monoclinic LaPO$_4$ by DFT (PBEsol) => isotropic shear modulus 52.4 GPa, E$_{iso}$ 136 GPa, aggregate Poisson's ratio 0.301, second-order elastic constant C$_{11}$ 250 GPa, second-order elastic constant C$_{12}$ 73.3 GPa, second-order elastic constant C$_{13}$ 70.4 GPa [experiment: shear modulus 53 GPa (monazite), Young's modulus 140 GPa (monazite), Poisson's ratio 0.28 (monazite)]
Mn$_2$O$_3$ [Pbca] by r²SCAN0 => site-resolved spin magnetic moment of Mn 3.40 μB [experiment: ordered moment 3.1 μB (for Mn, 2 K, neutron powder diffraction)]
EuIr$_2$Si$_2$ [I4/mmm] by PBE0 => net magnetic moment μ 1.39 μ_B/atom
hexagonal Ti$_5$Si$_3$ by PBE+D3 => cell volume per atom 14.8 Å³ per atom [experiment: volume 15.57 Å³/atom (diffraction)]
skutterudite IrAs$_3$ by AM05 => cell volume per atom 19.0 Å³ per atom [experiment: volume 18.97 Å³/atom (diffraction)]
FeOCl [Pmmn] by vdW-DF-cx => cell volume per atom 16.1 Å³ per atom [experiment: volume 16.47 Å³/atom (diffraction)]
Tl$_4$Nb$_2$S$_{11}$ [P$\bar{1}$], after r2SCAN+rVV10 structural relaxation by G₀W₀@PBE => calculated E$_g$^dir 2.04 eV
ZnIn2Te4 [I-4], on the r2SCAN+rVV10 structure by an optimally tuned hybrid with spin-orbit coupling => calculated E$_g$^dir 1.64 eV [experiment: smallest direct gap 1.87 eV (reflectivity)]
NaSb [P21/c] by vdW-DF3-opt2 => cell parameter a 6.741 Å, b-axis lattice constant 6.323 Å, unit cell dimension c 12.384 Å, crystallographic angle β 117.18 deg [experiment: a = 6.8, b = 6.34, c = 12.48 Å (experimental cell quoted from Crystal Structures 1, on the paper's own axes)]
lacunar spinel GaMo$_4$S$_8$ [F$\bar{4}$3m], r2SCAN-optimized structure by PBEsol-1/2 => calculated bandgap energy 0.11 eV
EuIG (Eu$_3$Fe$_5$O$_{12}$) by B3LYP => cell volume per atom 12.5 Å³ per atom [experiment: volume 12.20 Å³/atom (diffraction)]
orthorhombic ZnSb [Pbca] by revPBE => cell parameter a 6.339 Å, b-axis lattice constant 7.887 Å, unit cell dimension c 8.295 Å [experiment: a = 6.205, b = 7.746, c = 8.103 Å (orthorhombic ZnSb, 300 K, powder XRD, on the paper's own axes)]
rocksalt HoN by r²SCANh => cell parameter a 4.846 Å [experiment: a = 4.874 Å (NaCl type)]
B2 CsCl by AM05 => calculated bandgap energy 5.13 eV [experiment: band gap 8.3 eV (CsCl type, mostly low-temperature values)]
CdI2-type SnSe$_2$ by DFT (PBE) => cell parameter a 3.871 Å [experiment: a = 3.811, c = 6.137 Å (powder X-ray diffraction)]
α-USi$_2$ by revPBE+D3 => cell parameter a 3.831 Å, unit cell dimension c 13.939 Å [experiment: a = 3.922, c = 14.154 Å (diffraction)]
ZrGeTe$_4$ [Cmc2$_1$] by HSEsol => calculated E$_g$^dir 0.86 eV
rock-salt KCl [Fm-3m] by r²SCANh => calculated E$_g$^dir 6.52 eV [experiment: band gap 8.5 eV]
LaV2Al20 [Fd-3m] by hybrid DFT (HSE06) => cell volume per atom 16.6 Å³ per atom [experiment: volume 16.99 Å³/atom (diffraction)]
gahnite (ZnAl$_2$O$_4$) by revPBE => cell parameter a 8.224 Å [experiment: a = 8.085 Å (gahnite, spinel, 299 K, X-ray diffraction)]
tetragonal thulium nickel borocarbide [I4/mmm, No. 139] by PBE+D3 (remark: 4f moments left out) => net magnetic moment μ 0.00 μ_B/atom
MgO by optB86b-vdW => compression modulus 156 GPa [experiment: bulk modulus 160 GPa (periclase, single crystal, 298 K, adiabatic)]
LaCuOS [P4/nmm], on the r2SCAN structure by LC-ωPBE => calculated E$_g$^dir 7.71 eV [experiment: band gap 3.1 eV (298 K)]
Mg$_3$(BO$_3$)$_2$ [Pnnm] by BLYP => cell parameter a 4.565 Å, b-axis lattice constant 5.510 Å, unit cell dimension c 8.547 Å [experiment: a = 4.497, b = 5.398, c = 8.416 Å (diffraction, on the paper's own axes)]